Simulation summary

Task: estimate the r²SCAN result for Ti6Nb4CoPd intermetallic in I4/mmm, #139 (+0.5% (110) biaxial strain).
Answer: V/N 16 Å³/atom

Q: What does MACE-MPA-0 (machine-learned potential) give for Na2B2ZrO6 in R-3m?
A: The V/N is 12 Å³/atom.

Q: What does HSEsol+SOC give for ZnBeGe2P2As2 in P1, #1?
A: The V/N is 19 Å³/atom.

Q: What does GGA-PBEsol give for PbTl2ICl3 in Cm, #8?
A: The V/N is 37 Å³/atom.

Q: What does rev-vdW-DF2 give for Ta4SbC2As in P-6m2?
A: The V/N is 15 Å³/atom.

Task: estimate the MACE-MPA-0 (machine-learned potential) result for perovskite strontium ferrate(IV).
Answer: V/N 12 Å³/atom

Q: What does EAM (force field) give for NiAg7 intermetallic in Fm-3m, #225?
A: The V/N is 16 Å³/atom.

Q: What does r²SCAN+rVV10 give for RuBr3 in C2/m?
A: The V/N is 26 Å³/atom.
When RuBr3 (P63/mcm) is measured, the volume is 26.69 Å³/atom (293 K, diffraction).